formula	symmetry	case	functional	remark	result	experiment
Sc8C3O	#166	tantalum dopant on a scandium site (TaSc) (next to 3 C), 1 of 16 replaced	DFT (PBEsol)	-	energy of substitution -0.10 eV	-
HfNbAu (100) surface	#129	5.1-Å-thick slab	r2SCAN meta-GGA	-	work function Φ 3.73 eV	-
CsH2N (110) surface	#11	9.6-Å-thick slab	DFT-LDA	-	electron affinity (EA) 1.04 eV	-
zinc monoselenide (010) surface	#59	18.4-Å-thick slab	HSE06 hybrid DFT	-	surface energy γ 0.19 J/m2	ZnSe (F-43m): surface energy 0.6 J/m² ((110) face, fracture energy, fracture experiments)
Nb2Ru (10-10) surface	#164	3.9-Å-thick slab	DFT (PBEsol)	-	surface energy γ 2.81 J/m2	-
Nb2WMo4	#160	manganese dopant on a molybdenum site (MnMo) (next to 4 Mo and 4 Nb), 1 of 16 replaced	HSE06 hybrid DFT	-	N(E) within ~0.4 eV of EF 0.398 states/eV per atom	-
Ca2Au2PSb	P3m1	Bi substituting for Sb, 1 in 9	rev-vdW-DF2	doubtful	N(E) within ~0.4 eV of EF 0.271 states/eV per atom	-
Hf2CrN3 (001) surface	#139	19.7-Å-thick slab	MS-B86bl	-	net magnetic moment μ 0.45 μB per atom	-
C15 UIr2	-	lanthanum dopant on a uranium site (LaU), 1 of 8 replaced	HISS	-	N(E) within ~0.4 eV of EF 0.585 states/eV per atom; spin polarization near the Fermi level 15.87 %; maximum local spin moment 2.469 Bohr magnetons	-
AuTlSb	#33	indium dopant on a thallium site (InTl) (site 2 of 2), 1 of 8 replaced	r²SCAN+SOC	doubtful: it includes the strain energy of another functional's geometry	energy of substitution -0.18 eV	-
SrTa4O11	#182	bismuth dopant on a tantalum site (BiTa) (site 1 of 2), 1 of 8 replaced	r²SCAN+D3(BJ)	-	energy of substitution 8.12 eV	-
1T-chromium ditelluride	-	-	rev-vdW-DF2	-	a 3.789 angstrom; lattice constant c 6.079 angstrom	a = 3.79, c = 6.1 Å (1T, quoted from earlier experiment)